Within DFT (PBE), Ni3Co3Cu2 (R-3m, rhombohedral) (at 20 GPa) is found to have a volume of 10 Å³ per atom.

Within MACE-MPA-0 (machine-learned potential), SnMg2GeO6 (R3, rhombohedral) (-0.8% uniaxial strain along [1-100]) is found to have a volume of 11 Å³ per atom.

Within SCAN, platinum(II) oxide (PtO) (P42/mmc, tetragonal) is found to have a volume of 13 Å³ per atom. Experiment gives PtO (P42/mmc) a volume of 12.34 Å³/atom (diffraction).

Within DFT (PBEsol), Al2YLaO6 (R32, rhombohedral) (+1.2% uniaxial strain along [0001]) is found to have a volume of 11 Å³ per atom.

rock-salt KCl (Fm-3m) was studied in PBE+D3, where its volume equals 33 Å³ per atom. Experiment gives it a volume of 31.08 Å³/atom (298 K, diffraction).

BiNi2Br (P-4m2, tetragonal) was studied in DFT (PBE), where its volume equals 22 Å³ per atom.

Within DFT (PBEsol), ordered Na0.5Li0.5S (P63/mmc, hexagonal) (+1.6% uniaxial strain along [1-100]) is found to have a volume of 19 Å³ per atom.

orthorhombic MnP (Pnma) was studied in PET-OMat-S (machine-learned potential), where its volume equals 12 Å³ per atom. In experiments on MnP (Pnma), the volume is 12.34 Å³/atom (diffraction).

TiSnO3 (Amm2, orthorhombic) was studied in DFT (PBE), where its volume equals 13 Å³ per atom.

Al4Co2RhRu (Pmm2, orthorhombic) (+0.8% uniaxial strain along [010]) was studied in PET-OMat-S (machine-learned potential), where its volume equals 13 Å³ per atom.

Within PBE+D3(BJ), antimony sulfobromide (SbSBr) (Pnma, orthorhombic) (-1.2% biaxial strain in the (100) plane) is found to have a volume of 26 Å³ per atom. When unstrained SbSBr (Pnma) is measured, the volume is 26.75 Å³/atom (diffraction).

ordered Sc0.75In0.25N (I4/mmm, tetragonal) (+2% biaxial strain in the (001) plane) was studied in PET-MAD-S 1.6 (machine-learned potential), where its volume equals 12 Å³ per atom.

Nb3HfO8 (Cmmm, orthorhombic) (-0.8% uniaxial strain along [100]) was studied in DFT (PBEsol), where its volume equals 12 Å³ per atom.

Within SevenNet-l3i5 (machine-learned potential), BaCaF2Cl2 (R3m) is found to have a volume of 25 Å³ per atom.

TaNiSi2 (Pmn21) was studied in MACE-MPA-0 (machine-learned potential), where its volume equals 13 Å³ per atom.

Within MACE-MPA-0 (machine-learned potential), ordered HgS0.25Se0.75 (Cm, monoclinic) is found to have a volume of 30 Å³ per atom.